Calculated properties

## Ba2AgIn7 (space group C222), Mg substitutional on In (site 1 of 5), 1 in 21
r²SCAN results
DOS near EF (about ±0.4 eV): 0.374 states/eV per atom

## Ca4FeMnNiC5 (space group Cm)
PBEsol+DMFT results
maximum long-time d-shell magnetic moment in the paramagnetic phase: 2.122 μB
maximum equal-time d-shell moment: 2.686 μB

## ordered W0.5Mo0.5S1.5Se0.5 (space group Pmn2_1), 2D sheet, 3 layers
r²SCAN+D3(BJ) results
cleaving energy: 0.50 J/m2

## Zr2Ti2VN5 (space group I4mm)
r²SCAN results
lattice parameter a: 3.097 Å
lattice parameter c: 21.95 Å
mass per unit volume: 6.297 g/cm3
average nearest-neighbor distance: 2.116 Å
closest atom–atom distance: 1.984 Å

## Co2Pt2Ni7 (space group C2/m), (110) surface, 9.7 Å film
optPBE-vdW results
workfunction: 4.80 eV

## Ga2Al5P4As3 (space group R3m), neutral Al vacancy (site 1 of 5), 42-atom cell, from the pure elements
MACE-MPA-0 (machine-learned potential) results
energy of formation: 4.06 eV

## NiFe(101) slab (space group I4_1/amd), 12.5 Å film
HSE12s results
net magnetization: 2.06 μ_B/atom

## Sc4InS2 (space group P21/m)
r²SCAN results
DOS near EF (about ±0.4 eV): 0.601 states/eV per atom

## MoAs2(010) slab (space group C2/m), 9.8 Å film
rev-vdW-DF2 results
computed VBM–CBM gap: 0.00 eV
measured: bulk MoAs2 (C2/m): band gap = 0 eV (a metal, no gap)

## Nb6CuPb (space group Pm-3)
PET-MAD-S 1.6 (machine-learned potential) results
alloy formation enthalpy from the Pm-3n parent compounds Nb3Cu and Nb3Pb: 48.01 meV/atom

## TiMnRhCo (space group F-43m)
MACE-MPA-0 (machine-learned potential) results
incompressibility: 193 GPa

## TaWN (space group P31m), neutral N vacancy (site 2 of 2), 27-atom cell, from the pure elements
LAK results
remark: doubtful: it includes the strain energy of another functional's geometry
energy of formation: 1.63 eV

## WB (space group C2/c), Cl substitutional on B, 1 in 14
PBEsol results
DOS near EF (about ±0.4 eV): 0.380 states/eV per atom

## KCo2Se2 (space group I4/mmm)
PBEsol+SOC results
DOS near EF (about ±0.4 eV): 0.853 states/eV per atom
largest on-site spin moment: 0.761 μB
magnitude of the largest atomic orbital magnetic moment: 0.018 μB
measured: ordered moment = 0.6 μB (for Co, powder neutron diffraction)

## Ag2RhBr6 (space group P-31m)
rVV10 results
DOS near EF (about ±0.4 eV): 0.791 states/eV per atom

## LiVSi2O6 clinopyroxene(110) slab (space group C2/c), 12.5 Å film
HISS results
remark: doubtful: this k-mesh is coarse for a metal
electron affinity χ: 3.28 eV

## HfZrN2O (space group I4mm)
MACE-MPA-0 (machine-learned potential) results
G_Hill: 30.47 GPa
Young's modulus (Voigt–Reuss–Hill average): 84.69 GPa
second-order elastic constant C11: 147.8 GPa
second-order elastic constant C12: 125.6 GPa
second-order elastic constant C13: 101.2 GPa
second-order elastic constant C33: 202.5 GPa

## LaCrS3(001) slab (space group Pnma), 6.5 Å film
PBEsol+DMFT results
computed VBM–CBM gap: 1.26 eV

## TiP4 (space group C2/c)
HSE06 results
heat of formation: -0.46 eV per atom

## HfTa2Nb2C5 (space group R-3m), Zr substitutional on Ta, 1 in 8
r²SCAN results
DOS near EF (about ±0.4 eV): 0.280 states/eV per atom

## Pd2CuIn(100) slab (space group I4/mmm), 6.1 Å film
HSE06 results
DOS near EF (about ±0.2 eV): 0.265 states/eV per atom

## RaCrS2, slab cut parallel to the (001) plane, about 9 Å thick (on the ordered crystal's own axes), with Te for the outermost S
HSE06 results
ionization potential: 5.07 eV

## Rb3AuI2 (space group I4/mmm)
SCAN0 results
computed width of the largest electronic gap close to EF: 4.644 eV
computed highest occupied to lowest unoccupied eigenvalue gap: 4.644 eV

## In3PAs2 (space group P63mc), neutral As vacancy (site 1 of 2), 36-atom cell
LDA results
remark: doubtful
total magnetization of the cell: 0.331 μB
largest on-site spin moment: 0.060 μB

## Sr2SiO4 (space group Fddd), Sn substituting for Si, 1 in 6
PBEsol results
ΔE_sub: 5.06 eV

## Mg2Ir2Si (space group P4/mbm)
MACE-MPA-0 (machine-learned potential) results
lowest Γ-point phonon frequency excluding acoustic modes (imaginary reported as negative): -32.81 1/cm

## CaGeO3 perovskite (space group Pnma), Bi substitutional on Ge, 1 in 8
r²SCAN results
lattice parameter a: 5.403 Å
cell length b: 7.573 Å
lattice parameter c: 5.343 Å
average nearest-neighbor distance at the 6-coordinate dopant site: 2.140 Å
atomic volume change ΔΩ/Ω0: 5.548 %

## Sr2PdAuIn4(010) slab (space group Amm2), 4.6 Å film
MACE-MPA-0 (machine-learned potential) results
E_surf: 0.67 J/m2

## Co5CuGa4 (space group P4/mmm)
MACE-MPA-0 (machine-learned potential) results
lowest Γ-point phonon frequency excluding acoustic modes (imaginary reported as negative): 77.39 1/cm

## Cd2AlBiO6 (space group R3), Ag substituting for Cd (site 2 of 2), 1 in 8
r²SCAN results
ΔE_sub: 3.26 eV

## FePd5Cu6 (space group Immm)
MACE-MPA-0 (machine-learned potential) results
G_Hill: 46.94 GPa
Young's modulus (Voigt–Reuss–Hill average): 126.8 GPa
ν (Hill average): 0.351
longitudinal acoustic velocity (polycrystalline average): 4.556 km s⁻¹
transverse acoustic velocity vT in polycrystalline form: 2.182 km s⁻¹
Debye temperature from elastic constants: 306.0 K

## Rb3LaCl6 (space group R-3), neutral La-on-Rb antisite defect (site 2 of 2), 30-atom cell
HSE12s results
computed width of the largest electronic gap close to EF: 5.833 eV
computed highest occupied to lowest unoccupied eigenvalue gap: 0.781 eV